| formula | space group | experiment | method | volume [Å³/atom] |
|---|---|---|---|---|
| CaCO3 | R3m | CaCO3 (R-3c): volume = 12.26 Å³/atom (diffraction) | r2SCAN | 11.3 |